Q: What does revTPSS give for hcp thallium?
A: The modulus of elasticity in shear (isotropic) is 8.06 GPa, the Young's modulus of a randomly oriented polycrystal is 22.5 GPa, the isotropic Poisson's ratio is 0.398, the elastic stiffness constant C<sub>11</sub> is 44.5 GPa, the elastic stiffness constant C<sub>12</sub> is 34.7 GPa and the elastic stiffness constant C<sub>13</sub> is 27.9 GPa.
Experiment gives it a shear modulus of 2.71 GPa, a Young's modulus of 7.94 GPa (293 K, annealed), a Poisson's ratio of 0.45 (polycrystal, 295 K), a C11 of 40.8 GPa (hexagonal, single crystal, 298 K, adiabatic), a C12 of 35.4 GPa (single crystal, 300 K) and a C13 of 29 GPa (hexagonal, single crystal, 298 K, adiabatic).

Task: estimate the r2SCAN result for diamond cubic silicon [No. 227].
Answer: modulus of elasticity in shear (isotropic) 68.5 GPa, Young's modulus of a randomly oriented polycrystal 166 GPa, isotropic Poisson's ratio 0.214, elastic stiffness constant C<sub>11</sub> 168 GPa, elastic stiffness constant C<sub>12</sub> 61.5 GPa and elastic stiffness constant C<sub>13</sub> 61.5 GPa
As measured, it has a shear modulus of 66.2 GPa, a Young's modulus of 165 GPa (single crystal, whisker), a Poisson's ratio of 0.23 (polycrystal), a C11 of 167.5 GPa (diamond), a C12 of 63.9 GPa (diamond, single crystal, pure) and a C13 of 63.9 GPa (single crystal, literature standard; sample axes, axes 1 and 2 not cube axes).

Task: estimate the r²SCAN+D3 result for skutterudite rhodium triantimonide.
Answer: modulus of elasticity in shear (isotropic) 61.3 GPa, Young's modulus of a randomly oriented polycrystal 153 GPa, isotropic Poisson's ratio 0.250, elastic stiffness constant C<sub>11</sub> 202 GPa, elastic stiffness constant C<sub>12</sub> 52.2 GPa and elastic stiffness constant C<sub>13</sub> 52.2 GPa

Q: What does r²SCAN+D3 give for chalcopyrite copper aluminum disulfide?
A: The modulus of elasticity in shear (isotropic) is 38.2 GPa, the Young's modulus of a randomly oriented polycrystal is 101 GPa, the isotropic Poisson's ratio is 0.317, the elastic stiffness constant C<sub>11</sub> is 122 GPa, the elastic stiffness constant C<sub>12</sub> is 73.8 GPa and the elastic stiffness constant C<sub>13</sub> is 77.5 GPa.

Q: What does PBE0 give for AlB2-type VB2 [P6/mmm]?
A: The modulus of elasticity in shear (isotropic) is 277 GPa, the Young's modulus of a randomly oriented polycrystal is 644 GPa, the isotropic Poisson's ratio is 0.161, the elastic stiffness constant C<sub>11</sub> is 766 GPa, the elastic stiffness constant C<sub>12</sub> is 138 GPa and the elastic stiffness constant C<sub>13</sub> is 122 GPa.
Experimentally, it has a Young's modulus of 510 GPa.

Q: What does optB86b-vdW give for MnAl2O4 spinel [Fd-3m]?
A: The modulus of elasticity in shear (isotropic) is 75.4 GPa, the Young's modulus of a randomly oriented polycrystal is 199 GPa, the isotropic Poisson's ratio is 0.323, the elastic stiffness constant C<sub>11</sub> is 262 GPa, the elastic stiffness constant C<sub>12</sub> is 150 GPa and the elastic stiffness constant C<sub>13</sub> is 150 GPa.
When it is measured, the shear modulus is 88.7 GPa (single crystal, Brillouin scattering), the C11 is 271.3 GPa (single crystal, Brillouin scattering) and the C12 is 164.8 GPa (single crystal, Brillouin scattering).

Q: What does vdW-DF-cx give for L12 scandium trialuminide?
A: The modulus of elasticity in shear (isotropic) is 73.1 GPa, the Young's modulus of a randomly oriented polycrystal is 173 GPa, the isotropic Poisson's ratio is 0.180, the elastic stiffness constant C<sub>11</sub> is 187 GPa, the elastic stiffness constant C<sub>12</sub> is 41.6 GPa and the elastic stiffness constant C<sub>13</sub> is 41.6 GPa.
Experimentally, it has a shear modulus of 68 GPa (L1_2, 298 K), a Young's modulus of 164.2 GPa (polycrystal, ultrasonic pulse echo) and a Poisson's ratio of 0.201.

Task: estimate the MS2 result for lead germanate [No. 143].
Answer: modulus of elasticity in shear (isotropic) 21.2 GPa, Young's modulus of a randomly oriented polycrystal 53.4 GPa, isotropic Poisson's ratio 0.261, elastic stiffness constant C<sub>11</sub> 65.4 GPa, elastic stiffness constant C<sub>12</sub> 25.9 GPa and elastic stiffness constant C<sub>13</sub> 17.4 GPa
In experiments on it, the shear modulus is 23.91 GPa (trigonal, single crystal, 298 K, Hill average of single-crystal constants, adiabatic, resonance), the Poisson's ratio is 0.249 (trigonal, single crystal, 298 K, Hill average of single-crystal constants, adiabatic, ultrasonic pulse), the C11 is 68 GPa (298 K, ultrasonic), the C12 is 25.7 GPa (298 K, ultrasonic) and the C13 is 17.9 GPa (298 K, ultrasonic pulse superposition).